First-principles data

Calculations on the (110) surface plane of ordered SrPtGa₀.₅Al₀.₅ (space group Ibam) (11.4 Å thick film) with PBEsol yield a specific surface energy of 0.92 J/m^2. With r²SCAN+D4+SOC, we obtain for a 2D form of Bi1 Cu1 (space group Pmma) (2-layer-thick film) a cleaving energy of 0.39 J/m^2. Calculations on Co1 Rh3 Ru4 (space group P2/m) with r2SCAN yield an average DOS within approximately ±0.4 eV of the Fermi level of 1.120 states/eV per atom, a spin polarization ratio near the Fermi energy of -0.89 %, a largest local spin magnetic moment μ_spin of 1.807 μB and a mixing enthalpy with respect to P2/m Rh₃Co₅ and P2/m Rh₃Ru₅ of 53.63 meV atom⁻¹. Calculations on Co1 S4 Zr2 (space group Cm) with OFR2 yield an average DOS within approximately ±0.4 eV of the Fermi level of 0.337 states/eV per atom, a spin polarization ratio near the Fermi energy of -70.71 % and a largest local spin magnetic moment μ_spin of 1.060 μB. Calculations on the (100) surface of In2AlSb3 (space group Pmmn) (7.5 Å film) with PBEsol yield an average DOS within approximately ±0.2 eV of the Fermi level of 0.437 states/eV per atom. With r2SCAN, we obtain for the (001) surface plane of Nb1 Pt3 Ti2 (space group Imma) (5.9 Å thick film) a magnetization M of 0.14 μB/atom. With HSE06, we obtain for the (112̄0) surface plane of As1 Ga4 N1 P2 (space group P3m1) (9.3 Å thick film) (remark: doubtful: the cells may differ in a second way, such as a distortion that only some of them made, so their differences needn't come from the stated change) a calculated energy band gap of 1.84 eV. Calculations on ordered WS₀.₅Te₁.₅ (space group Pm) with r²SCAN+D3(BJ) yield an atomic volume of 24.7 Å^3/atom. Calculations on ilmenite-type zinc tin trioxide with r²SCAN0 yield a calculated maximum gap around the Fermi energy of 4.578 eV and a calculated electronic gap between occupied and empty levels of 4.578 eV. In experiments on it, the optical gap is 3.7 eV (at an unstated temperature, by optical absorption). Calculations on GaAlBAs3 (space group Imm2) with HSE06 yield a calculated energy band gap of 1.39 eV. Calculations on the (101̄0) surface plane of Au2 Cu1 Mg3 Y3 (space group P6̄2m) (6.5 Å thick film) with HSE06 (remark: doubtful: it includes the strain energy of another functional's geometry) yield a specific surface energy of 1.25 J/m^2. Calculations on Mn substituting for Mg in Mg2C3 (space group Pnnm) (1 in 16) with DD-r²SCANH yield a calculated maximum gap around the Fermi energy of 2.715 eV, a calculated electronic gap between occupied and empty levels of 2.715 eV, a total spin moment per cell of 5 μB and a largest local spin magnetic moment μ_spin of 4.404 μB.